First-principles data

With HSE06, we obtain for BaSrAl4S4Se4 (C222) a calculated smallest direct gap of 4.423 eV. With r2SCAN, we obtain for MgAu2F8 (C2/m) (-4.5% biaxial strain in the (001) plane) a calculated smallest direct gap of 2.308 eV. With PBEsol, we obtain for Na2Se (Fdd2) a calculated smallest direct gap of 1.606 eV. Calculations on Al3P2As (I-4m2) (-0.5% biaxial strain in the (110) plane) with HSE06@PBE yield a calculated smallest direct gap of 2.552 eV. Calculations on YGa2AlN4 (Pm) with PBEsol yield a calculated smallest direct gap of 1.809 eV. Calculations on ScInS3 (P21/m) (ε_[010] = +1.5%, uniaxial) with r2SCAN+D3(BJ) yield a calculated smallest direct gap of 2.100 eV. Calculations on IrSnTe (P21/c) (biaxial ε∥ = -4.5%, (001) plane) with LDA (remark: doubtful: the gap is so narrow that the bands may be crossed or inverted) yield a calculated smallest direct gap of 0.636 eV. With HSE06, we obtain for AgCu2AsTe4 (I-42m) (remark: doubtful) a calculated smallest direct gap of 0.292 eV. Calculations on CdBe4SSe4 (I-4m2) with evGW@r2SCAN yield a calculated smallest direct gap of 3.732 eV. Calculations on RbBaP (F-43m) with PBEsol yield a calculated smallest direct gap of 1.159 eV. With optPBE-vdW, we obtain for MgZnO2 (Pmn21) (+1.6% biaxial strain in the (001) plane) a calculated smallest direct gap of 1.835 eV. As measured, MgZnO2 (alloy, P63mc) has a band gap of 4.5 eV (film). With GFN1-xTB (tight binding), we obtain for W2Mo2S7Se (P3m1) (+1.5% biaxial (0001) strain at constant perpendicular cell length) (remark: doubtful: it relaxed to a cell whose proportions differ from the given one's by over 8%) a calculated smallest direct gap of 0.638 eV. With rVV10, we obtain for BeHF (I212121) a calculated smallest direct gap of 6.296 eV. Calculations on ZnY2F8 (C2/m) with B3LYP yield a calculated smallest direct gap of 8.958 eV. Calculations on Cd5PbS4Se2 (P3m1) with LDA yield a calculated smallest direct gap of 0.723 eV. Calculations on Na2MgSnSe4 (I-4) (at a pressure of 1 GPa) with AM05 yield a calculated smallest direct gap of 1.712 eV. Calculations on ZrGe2S2Se4 (C2) (in the ZrHf2S2Se4 lattice) with HSE06 (remark: doubtful) yield a calculated smallest direct gap of 0.457 eV. With evGW0@PBEsol, we obtain for K2CaCd2Te4 (C2/m) a calculated smallest direct gap of 2.272 eV. With HSE06, we obtain for In3AlAs4 (Pmm2) a calculated smallest direct gap of 0.918 eV. With HSE06, we obtain for cotunnite HfO2 (biaxial ε∥ = +2.4%, (001) plane) a calculated smallest direct gap of 5.085 eV, an energy relative to the unstrained cell of 14.97 meV/atom and a mean in-plane stress, positive in tension of 9.613 GPa. Experimentally, unstrained HfO2 (monoclinic, P21/c) has a smallest direct gap of 5.61 eV (powder, 300 K, diffuse reflectance). With HSE06, we obtain for KNbO3 (P4mm) (-4.5% uniaxial strain along [001], other dimensions held) a calculated smallest direct gap of 3.612 eV. With r2SCANh, we obtain for KRhS2 (R-3m) a calculated smallest direct gap of 2.208 eV. Calculations on NaAgF2 (P21/m) (ε_[100] = -1%, uniaxial) with PBEsol yield a calculated smallest direct gap of 1.163 eV. Calculations on gamma-CsPbI3 (Pnma) (-0.8% uniaxial strain along [100]) with HSE06 yield a calculated smallest direct gap of 3.295 eV.